First-principles data

compound, space group, system, theory, remark, result, experimental value
NbW2Ge3Si3, I4mm, +1% biaxial strain in the (100) plane, r2SCAN, -, average volume per atom 14.8 Å3/atom, -
hexagonal BrSbW, P-6m2, -, rev-vdW-DF2, -, average volume per atom 22.2 Å3/atom, -
wurtzite indium bismuthide, -, -, r2SCAN, doubtful, N(E) within ~0.2 eV of E_F 0.031 states/eV per atom, -
rhombohedral ordered Ge0.5Si0.5C, R3m, -, SevenNet-0 (machine-learned potential), -, average volume per atom 11.4 Å3/atom, -
orthorhombic bismuth oxybromide, Pnma, +1.5% (001) biaxial strain, r2SCAN+D4, -, average high-frequency dielectric constant 5.646; orientationally averaged refractive index in the long-wavelength limit 2.376, "BiOBr (layered BiOBr, P4/nmm): refractive index 2.2 (nanostructure, at 1550 nm, in the basal plane, spectral ellipsometry)"
Sn2GeSi, C2/m, -, PET-MAD-S 1.6 (machine-learned potential), -, average volume per atom 27.7 Å3/atom, -
trigonal Pb6SeTe5, P-3m1, "+2% [11-20] uniaxial strain, lateral dimensions fixed", LAK, -, calculated E_gap 1.15 eV, -
Ge5Sn3, Pmm2, -, PBEsol, doubtful, N(E) within ~0.2 eV of E_F 0.051 states/eV per atom, -
trigonal Al3Ga2InP6, P31m, -, PBE, -, polycrystalline transverse sound velocity 3.692 km/s; Debye temperature Θ_D from the average sound velocity 437.3 K, -
tetragonal N3Ti2Zr, I4/mmm, "+2% (001) biaxial strain, out-of-plane dimension fixed", LDA (VWN), -, N(E) within ~0.2 eV of E_F 0.402 states/eV per atom, -
cubic ordered Si0.5Sn0.5, Fm-3m, -0.75% (001) biaxial strain, PBE, -, average volume per atom 22.3 Å3/atom, -
rhombohedral CsH6KO6Sn, R3, +1% (0001) biaxial strain, HSE06@PBE, -, calculated E_gap 5.42 eV, -
cubic AgGeLi2, Fm-3m, -, PBEsol, -, average volume per atom 14.8 Å3/atom, "AgGeLi2 (R-3m): volume 15.20 Å³/atom (150 K, diffraction)"
tetragonal HfO6Ta2, I4/mmm, -, LDA, doubtful: it includes the strain energy of another functional's geometry, ΔE_f -3.10 eV/atom, -
tetragonal Cs2NiO2, I4/mmm, -2.4% (001) biaxial strain, PBEsol, -, a 4.248 angstrom; lattice constant c 13.66 angstrom; theoretical density 4.804 g/cm³; average nearest-neighbour interatomic distance 2.220 angstrom; minimum distance from Cs to its nearest neighbors 3.026 angstrom; longest Cs bond length in the first coordination shell 3.098 angstrom, "unstrained Cs2NiO2 (I4/mmm): a = 4.407, c = 13.561 Å (298 K, powder X-ray diffraction)"
arsenic, -, freestanding sheet, revTPSS, -, hole eff. mass (directional harmonic avg.) 0.105 m0, -
PPbS3, -, "freestanding sheet, ε_biax = +4% in plane", HSE06, -, calculated lowest direct bandgap 2.516 eV, -
B2 CoFe, -, -, r2SCAN+rVV10, doubtful, average band velocity magnitude at E_F 5.711 10⁵ m/s, -
rhombohedral Mn7Na6O14, R-3, -, r2SCAN, -, magnetic moment per atom 1.00 μB/atom, -
wurtzite cadmium telluride, P63mc, -3% (0001) biaxial strain, PBE, -, CBM effective mass 0.06 m0, "unstrained CdTe (cubic, F-43m): electron mass 0.096 m_e"
tetragonal O6Pb2SnZr, P4/mmm, -, rVV10, doubtful: it includes the strain energy of another functional's geometry, ΔE_f -2.12 eV/atom, -
trigonal ordered W0.5Mo0.5Al5, P312, -, EAM (force field), -, bulk elastic modulus 69 GPa, -
Hg2PCl, P3m1, -, PBEsol, -, average volume per atom 27.9 Å3/atom, -
orthorhombic BC2P, Pmm2, -, SevenNet-l3i5 (machine-learned potential), doubtful: it relaxed to a cell whose proportions differ from the given one's by over 8%; without LO-TO splitting, maximum zone-center phonon frequency (no LO-TO splitting) 1032 1/cm, -